Computed values

optB88-vdW predicts that Co<sub>2</sub>RuScC (P4/mmm) has a formation energy of -0.35 eV per atom.
MACE-MPA-0 (machine-learned potential) gives AuLaSb (P6<sub>3</sub>mc) a shear modulus (Hill average) of 24.80 GPa, a Young's modulus (Hill average) of 64.01 GPa, an elastic constant C11 of 99.06 GPa, an elastic constant C12 of 48.26 GPa, an elastic constant C13 of 34.50 GPa and an elastic constant C33 of 54.75 GPa.
PBEsol predicts that W<sub>3</sub>Ta<sub>2</sub>HfC<sub>6</sub> (P4/mmm) (on the lattice of HfTa2Nb3C6) has a density of states within about 0.4 eV of the Fermi level of 0.405 states/eV per atom.
PBE0 gives wurtzite InN (P63mc) (-4.5% biaxial strain in the (10-10) plane) a calculated band gap of 1.30 eV. Measurements on unstrained InN (P63mc) find a band gap of 0.7 eV (photoluminescence).
PBEsol+D3(BJ) predicts that Au2CdSnS3Te (Cm) has a density of states within about 0.2 eV of the Fermi level of 0.084 states/eV per atom.
LDA gives SnCdNaK (F-43m) a density of states within about 0.2 eV of the Fermi level of 0.154 states/eV per atom and a mean Fermi velocity of 5.645 10⁵ m/s.
PBEsol predicts that VSiGe (P3<sub>2</sub>12) has a volume of 13.3 Å³ per atom.
HISS gives NiAs-type TiS (-2.4% biaxial strain in the (10-10) plane, other dimensions held) a mean Fermi velocity of 3.717 10⁵ m/s, an energy relative to the unstrained cell of 20.36 meV/atom and a mean in-plane stress, positive in tension of -10.59 GPa.
PBEsol0 predicts that tetragonal SrC<sub>2</sub> (I4/mmm) has a calculated band gap of 3.60 eV.
PBEsol gives InAu<sub>3</sub>Sc<sub>4</sub> (R-3m) a volume of 19.6 Å³ per atom.
r2SCAN gives ordered MgS<sub>0.8</sub>Te<sub>0.2</sub> (I-4m2) (+2% biaxial strain in the (001) plane, other dimensions held) a static dielectric constant of 7.0.
r2SCAN gives NiPd<sub>2</sub>Ta (P4/mmm) (-3.6% biaxial strain in the (001) plane) a strain normal to the (001) plane of 3.979 %.
WC gives Fe3Ge (Fm-3m) (-1.2% uniaxial strain along [111]) a density of states within about 0.2 eV of the Fermi level of 0.839 states/eV per atom, a mean Fermi velocity of 3.317 10⁵ m/s, a spin polarisation near the Fermi level of -25.44 % and a largest spin moment on one atom of 2.525 μB. As measured, unstrained Fe3Ge (Pm-3m) has an ordered moment of 2.2 μB (for Fe, by magnetisation measurements).
PBEsol predicts that InLaSe<sub>2</sub> (Amm2) has a volume of 25.5 Å³ per atom.
WC predicts that AlB4As5 (R3m) has a density of states within about 0.2 eV of the Fermi level of 0.064 states/eV per atom.
r2SCAN predicts that Pd<sub>5</sub>Pt<sub>3</sub> (R-3m) (on the lattice of Pt3Ag5) has a mean distance to the nearest neighbour of 2.822 Å and a mean distance from the Pd site to its 12 nearest neighbours of 2.846 Å.